Simulation summary

Within r²SCAN, sanmartinite (zinc tungstate) is found to have a cell volume per atom of 10.9 A^3/atom. Experiment gives ZnWO4 (P2/c) a volume of 11.03 Å³/atom (diffraction). Within r²SCAN, CaN₂Sn (I4̄2d) is found to have a cell volume per atom of 15.8 A^3/atom. potassium tetrachloroborate (Cc) was studied in GGA-PBE, where its cell volume per atom equals 29.5 A^3/atom. Hf₂MgO₅ (Imm2) was studied in HSE, where its cell volume per atom equals 11.7 A^3/atom. BaO₆Te₂ (Cmcm) was studied in r²SCAN+rVV10, where its cell volume per atom equals 14.5 A^3/atom. Within r²SCAN, O₂Sb₂Se₃Sr₂ (C2/m) is found to have a cell volume per atom of 24.0 A^3/atom. In experiments on O2Sb2Se3Sr2 (P21/c), the volume is 24.05 Å³/atom (295 K, diffraction). Within GGA-PBE, B₂CaCo₂ (Fddd) is found to have a cell volume per atom of 12.2 A^3/atom. Within r²SCAN, KLiO₅Si₂ (P2₁) is found to have a cell volume per atom of 13.1 A^3/atom. In the lab, it shows a volume of 12.99 Å³/atom (150 K, diffraction). Within r²SCAN+rVV10, O₇Se₂Tl₄ (Cm) is found to have a cell volume per atom of 19.5 A^3/atom. Within r²SCAN, Si₂SnTa₆ (I4/mcm) is found to have a cell volume per atom of 17.2 A^3/atom. As₃Cd₄Rb (R3̄m) was studied in r²SCAN+rVV10, where its cell volume per atom equals 26.7 A^3/atom. As measured, As3Cd4Rb (R-3m) has a volume of 26.70 Å³/atom (200 K, diffraction). O₆Pb₂SiTe (Pmc2₁) was studied in r²SCAN, where its cell volume per atom equals 18.2 A^3/atom. BaSrOTe (P4/nmm) was studied in r²SCAN+rVV10, where its cell volume per atom equals 29.2 A^3/atom. AsLiRu₄V₂ (P4/mmm) was studied in r²SCAN, where its cell volume per atom equals 12.9 A^3/atom. Within GGA-PBE, K₂Sn₄Sr (C2/c) (spin-unpolarized) is found to have a cell volume per atom of 43.1 A^3/atom. CoMnSe₂ (I4̄2d) was studied in r²SCAN, where its cell volume per atom equals 22.9 A^3/atom.